Simulation summary

Formula	Space group	Case	Functional	Remark	Result	experimental value
VMgO3	Cmcm, No. 63	Mo dopant on a Mg site, 16.7% Mo doping	vdW-DF	doubtful	calculated largest spacing between adjacent energy levels near the Fermi level 0.450 eV	-
Pt2AuZn7	P3m1	-	SevenNet-0 (machine-learned potential)	without LO-TO splitting	maximum zone-center phonon frequency (no LO-TO splitting) 203 cm-1	-
InHBr	C2/m	(110) surface, 12.7 Å film	DFT-LDA	doubtful: the cells may differ in a second way, such as a distortion that only some of them made, so their differences needn't come from the stated change	calculated minimum direct energy gap 2.293 eV	-
Ga2AuLa	R-3m, No. 166	-	DFT (PBEsol)	-	electronic density of states near the Fermi level (within about 0.4 eV) 0.471 states/eV per atom	-
Cd3Mg3S2Se4	Cm, No. 8	neutral Mg vacancy defect (site 2 of 3), 36-atom supercell	r2SCAN meta-GGA	-	total spin moment per cell 2 μ_B; highest spin magnetic moment among all atomic sites 0.331 μ_B	-
CoTi4Zr(101) surface	P4/mmm, No. 123	thickness t = 11.4 Å	r2SCAN meta-GGA	-	total magnetic moment per atom 0.05 μB/atom	-
CuNi2Co(110) surface	P4/mmm, No. 123	thickness t = 3.5 Å	DFT-LDA	-	electronic density of states near the Fermi level (within about 0.2 eV) 1.272 states/eV per atom; spin polarisation near the Fermi level -69.33 %; highest spin magnetic moment among all atomic sites 1.794 μ_B	-
Al8Fe5	I-43m, No. 217	Sn dopant on an Al site (11-fold site), 1 in every 16 substituted	DFT (PBEsol)	-	ΔE_sub 1.26 eV	-
Ni3Pt13	Amm2, No. 38	neutral Pt vacancy defect (site 6 of 7), Ni-rich case, periodic cell with 32 atoms	r2SCAN meta-GGA	doubtful	ΔEf 1.05 eV	-
Mg6Pt5Ag	P2/m	(001) surface, 13.7 Å film	BLYP	-	calculated electronic band gap 0.00 eV	-
CaCo5	P6/mmm	Hf substituting for Ca, 1 in 6	DFT (PBEsol)	-	electronic density of states near the Fermi level (within about 0.4 eV) 1.329 states/eV per atom; spin polarisation near the Fermi level -70.82 %; total spin moment per cell 44.91 μ_B; highest spin magnetic moment among all atomic sites 1.667 μ_B	-
Zn3S2Se	P63mc, No. 186	neutral Zn self-interstitial, 48-atom supercell	DD-r2SCANH	-	calculated highest occupied to lowest unoccupied eigenvalue gap 1.222 eV	-
CrAs2(010) surface	Cmc21, No. 36	thickness t = 17.0 Å	DFT-LDA	-	WF 4.98 eV	-
Sn2Pb2SeTe3	C2/m, No. 12	Cl dopant on a Te site (next to 4 Pb and 2 Sn), 16.7% Cl doping	r2SCAN meta-GGA	doubtful: the k-mesh, or the interpolation on it, may be too coarse	average of the 6 shortest interatomic distances from the doping site 3.208 Å	-
GeBi2Te4	R-3m, No. 166	-	HSEsol	-	calculated largest spacing between adjacent energy levels near the Fermi level 0.999 eV; calculated highest occupied to lowest unoccupied eigenvalue gap 0.999 eV	band gap = 0.18 eV
Pd2In3	P-3m1	Fe substituting for Pd, 1 in 12	BEEF-vdW	doubtful	electronic density of states near the Fermi level (within about 0.4 eV) 0.379 states/eV per atom	-
RhRu5	-	thin (100)-oriented layer, ~12 Å thick ({10-11} of the parent hexagonal lattice), outermost Ru replaced by Ni	HISS	-	WF 4.81 eV	-
Ru4Ba4AsP3F4	I4mm, No. 107	-	vdW-DF-C09	doubtful: it includes the strain energy of another functional's geometry	E_mix (ref. BaRuPF and BaRuAsF, both P4/nmm) -0.055 meV per atom	-
CsCl-type RuSi	-	Pt dopant on a Si site, 1 in every 16 substituted	HSE06 hybrid DFT	-	electronic density of states near the Fermi level (within about 0.4 eV) 0.175 states/eV per atom	-
Cs2GeSb2	C2/c, No. 15	Sn dopant on a Ge site, 1 in every 6 substituted	HSE06 hybrid DFT	doubtful: it includes the strain energy of another functional's geometry	ΔE_sub -0.25 eV	-
Nb2HfSnS8	P2/m, No. 10	neutral Nb vacancy defect (site 1 of 2), 24-atom supercell	MS-B86bl	doubtful: the cell, or its vacuum, may be too small for this result	electronic density of states near the Fermi level (within about 0.4 eV) 0.441 states/eV per atom	-
CsAuF4	C2/m	Pt substituting for Au (site 2 of 2), 1 in 4	r2SCAN meta-GGA	-	total spin moment per cell 1 μ_B; highest spin magnetic moment among all atomic sites 0.575 μ_B	-
CsNaPH	P3m1	(11-20) surface, 10.2 Å film	rMS-RPBEl	doubtful: it includes the strain energy of another functional's geometry	surface energy 0.25 J/m^2	-
ZnCd2Se3(010) surface	Imm2, No. 44	thickness t = 18.9 Å	HSE06 hybrid DFT	-	calculated minimum direct energy gap 1.954 eV	bulk ZnCd2Se3 (alloy, P63mc): band gap = 1.99 eV (295 K, photoluminescence)